[PET-OMat-S (machine-learned potential)] rock-salt InTe, under an applied pressure of 4.5 GPa (remark: without LO-TO splitting): highest phonon wavenumber at q = 0 (without LO–TO splitting) = 96 cm^-1
[r²SCAN] zinc-blende AsGa, (001) biaxial strain, ε = -1.5% (remark: without LO-TO splitting): highest phonon wavenumber at q = 0 (without LO–TO splitting) = 271 cm^-1 [expt.: unstrained AsGa (F-43m): highest zone-centre phonon = 267.5 cm⁻¹ (zone-centre TO phonon)]
[MACE-MPA-0 (machine-learned potential)] GeHfIn₂O₇ in Cm (remark: without LO-TO splitting): highest phonon wavenumber at q = 0 (without LO–TO splitting) = 867 cm^-1
[MACE-MPA-0 (machine-learned potential)] LaScNb2O8 in I-4 (remark: without LO-TO splitting): highest phonon wavenumber at q = 0 (without LO–TO splitting) = 765 cm^-1
[CHGNet 0.3.0 (machine-learned potential)] L12 AuCu₃ in Pm-3m, +2% [001] uniaxial strain (remark: without LO-TO splitting): highest phonon wavenumber at q = 0 (without LO–TO splitting) = 184 cm^-1
[SevenNet-l3i5 (machine-learned potential)] ordered HgS₀.₂₅Te₀.₇₅ in Pmm2 (remark: without LO-TO splitting): highest phonon wavenumber at q = 0 (without LO–TO splitting) = 199 cm^-1
[GGA-PBEsol] InCu7O4 in C2/m, -3% biaxial strain in the (001) plane (remark: without LO-TO splitting): highest phonon wavenumber at q = 0 (without LO–TO splitting) = 668 cm^-1
[LDA] rock-salt AsSc (remark: without LO-TO splitting): highest phonon wavenumber at q = 0 (without LO–TO splitting) = 258 cm^-1
[PET-MAD-S 1.6 (machine-learned potential)] GaSn₄ intermetallic in Ccce (remark: doubtful: it relaxed to a cell whose proportions differ from the given one's by over 8%; without LO-TO splitting): highest phonon wavenumber at q = 0 (without LO–TO splitting) = 151 cm^-1
[CHGNet 0.3.0 (machine-learned potential)] GeOS₄Ti₃ in P-6m2 (remark: without LO-TO splitting): highest phonon wavenumber at q = 0 (without LO–TO splitting) = 915 cm^-1
[MACE-MPA-0 (machine-learned potential)] lead hafnium titanium oxide Pb₃HfTi₂O₉ in Pmm2 (remark: without LO-TO splitting): highest phonon wavenumber at q = 0 (without LO–TO splitting) = 719 cm^-1
[GGA-PBEsol] ordered Hf₀.₇₅Zr₀.₂₅O₂ in P-42m, (001) biaxial strain, ε = -2.4% (remark: without LO-TO splitting): highest phonon wavenumber at q = 0 (without LO–TO splitting) = 759 cm^-1
[MACE-MPA-0 (machine-learned potential)] LiAg2 in P-62m (remark: without LO-TO splitting): highest phonon wavenumber at q = 0 (without LO–TO splitting) = 311 cm^-1
[PET-OMAD-S (machine-learned potential)] SiGe in P3m1, at 1 GPa (remark: without LO-TO splitting): highest phonon wavenumber at q = 0 (without LO–TO splitting) = 481 cm^-1 [expt.: Si0.5Ge0.5 (diamond-type random alloy, Fd-3m): highest zone-centre phonon = 490 cm⁻¹ (film, 300 K, Raman scattering)]
[PET-OMAD-S (machine-learned potential)] Cu3Au-type Cu₃Pt (remark: without LO-TO splitting): highest phonon wavenumber at q = 0 (without LO–TO splitting) = 234 cm^-1
[EAM (force field)] W₇Co intermetallic in C2/m (remark: not the ground state; without LO-TO splitting): highest phonon wavenumber at q = 0 (without LO–TO splitting) = 243 cm^-1